Ba₂CdTe₂F₂ (P4̄m2) was studied in DFT-r2SCAN, where its formation energy per atom equals -2.58 eV atom⁻¹. Zr₂SiSb₃ (P4̄m2) was studied in SevenNet-l3i5 (machine-learned potential), where its atomic volume equals 22.4 Å³/atom. Within DFT-r2SCAN, HgGa₄Sb₄S (R3m) is found to have an incompressibility of 53 GPa. Within M06-SX, TaNbCo₂Si₂ (P4̄m2) is found to have a mixing energy relative to NbCoSi and TaCoSi in the F4̄3m structure of -0.222 meV per atom. Within DFT-PBEsol, AuCaBi (F4̄3m) (remark: without LO-TO splitting) is found to have a highest Γ-point phonon frequency of 178 1/cm. Within vdW-DF-cx, Ba2Mn2Ni2Sb3As (C2) (remark: doubtful: it includes the strain energy of another functional's geometry) is found to have a formation energy per atom of -0.48 eV atom⁻¹. CaCuTeF (P4/nmm) was studied in GW (G₀W₀@HSE06), where its computed band gap equals 2.87 eV. AsSeCl (P3m1) (-1.5% biaxial strain in the (0001) plane) was studied in r2SCAN+D4, where its atomic volume equals 23.6 Å³/atom. Within DFT-r2SCAN, Ba₂IrAuN (P4/mmm) is found to have a computed band gap of 0.00 eV. InGaPSb (P3m1) was studied in DFT-r2SCAN, where its mass per unit volume equals 5.110 g/cm3, its nearest-neighbor distance averaged over all atoms equals 2.565 angstrom, its lattice parameter a equals 4.225 angstrom, its c equals 7.089 angstrom and its average P-site bond length (4 nearest neighbors) equals 2.534 angstrom. Sr₃Sc₂O₆ (I4/mmm) was studied in vdW-DF3-opt1 (remark: without LO-TO splitting), where its highest Γ-point phonon frequency equals 677 1/cm. Within DFT-HSE06, Cd₄SbAsCl₂ (I4̄) is found to have an atomic volume of 31.7 Å³/atom. Within WC, NbAuAl (I4mm) is found to have an electronic density of states near the Fermi level (within about 0.2 eV) of 0.586 states/eV per atom, an average Fermi velocity of 3.665 10⁵ m/s and a total-energy difference E − E_P63/mmc of -5.04 meV per atom. TiVMo₂O₆ (R3) (+3.6% biaxial (0001) strain at constant perpendicular cell length) was studied in DFT-PBEsol (remark: doubtful: it relaxed to a cell whose proportions differ from the given one's by over 8%; without LO-TO splitting), where its highest Γ-point phonon frequency equals 549 1/cm. Within r2SCANh, antifluorite Mg₂Si is found to have a computed band gap of 0.77 eV. Experimentally, it has a band gap of 0.77 eV (antifluorite, 0 K, indirect). Within DFT-r2SCAN, Sr2Sc2Si2PN5 (P1) is found to have an ε(0) of 17.8. GaAl₄N₂As₃ (R3m) was studied in SCAN+rVV10, where its atomic volume equals 17.3 Å³/atom. Mg5ZnO6 (P4/mmm) (+2% biaxial strain in the (001) plane) was studied in RS-DDH, where its computed band gap equals 5.69 eV. Within DFT-r2SCAN, LaNbO4 (Cmc21) is found to have a lattice parameter a of 3.947 angstrom, a unit-cell edge length b of 14.64 angstrom, a c of 5.682 angstrom, a mass per unit volume of 5.984 g/cm3 and a nearest-neighbor distance averaged over all atoms of 2.016 angstrom. When LaNbO4 (monoclinic, C2/c) is measured, the density is 5.906 g/cm³ (powder, X-ray density, XRD unit cell). Within DFT-PBEsol, NbW₂Mo₉ (Immm) ((010) in-plane biaxial strain of -1.5%) is found to have a computed band gap of 0.00 eV. Within HSE12s, MgMnNi₄Au₂N₂ (I4/mmm) (remark: not the ground state) is found to have a computed band gap of 0.00 eV. Within DFT (LDA), HfFeIrIn (F4̄3m) is found to have a formation energy per atom of -0.48 eV atom⁻¹. SrMgInZn (R3m) was studied in DFT-PBEsol, where its formation energy per atom equals -0.21 eV atom⁻¹. Within DFT-r2SCAN, BeCdHgS₃ (Cm) is found to have an orientationally averaged effective hole mass (harmonic average) of 0.408 m0. Within RPA@r2SCAN, Pd₃In₂Ge (P6/mmm) is found to have a formation energy per atom of -0.33 eV atom⁻¹. Within BEEF-vdW, Ba₃PtO₄ (I4/mmm) is found to have an atomic volume of 18.9 Å³/atom. Cu₃SbSe₄ (I4̄2m) was studied in DFT-r2SCAN, where its atomic volume equals 22.6 Å³/atom. Experiment gives Cu3SbSe4 (I-42m) a volume of 22.59 Å³/atom (diffraction). ordered Ge₀.₇₅Si₀.₂₅ (P4̄m2) (-1.5% strain applied along the [001] axis) was studied in DFT-r2SCAN, where its average strain perpendicular to the loading direction equals 0.384 %. kesterite Cu₂ZnSnS₄ ((001) in-plane biaxial strain of -1.2%) was studied in revPBE0, where its computed direct band gap equals 2.055 eV. Within EAM (force field), CoNi₃Ag₂ (P2/m) is found to have an atomic volume of 13.5 Å³/atom. CdZrSeO₆ (P312) (same cell size and shape as CdTiSeO₆) was studied in DFT-HSE06, where its lowest optical phonon frequency at Γ (imaginary shown as negative) equals -88.85 1/cm. Cd₅Sn₃Se₈ (R3̄m) ((0001) in-plane biaxial strain of -1.5%) was studied in PET-OMat-S (machine-learned potential), where its elastic strain energy equals 2.830 meV per atom and its average in-plane stress (tensile positive) equals -1.210 GPa.